Calculated properties

Within PBE, Nd2FeHgGe2 (Pnma) is found to have an a-axis lattice constant of 6.921 angstrom, a b lattice parameter of 4.336 angstrom and a lattice parameter c of 17.60 angstrom.

Within r²SCAN, YRh2Si2 (I4/mmm) (at 2 GPa) is found to have an a-axis lattice constant of 4.028 angstrom, a lattice parameter c of 9.905 angstrom, a ρ of 7.252 g/cm3, a mean nearest-neighbour distance of 2.522 angstrom, a min. Si–1NN distance of 2.380 angstrom and a distance from silicon to the furthest atom in its first coordination sphere of 2.418 angstrom. In experiments on YRh2Si2 (I4/mmm) at ambient pressure, a = 4.018, c = 9.897 Å (powder, X-ray diffraction).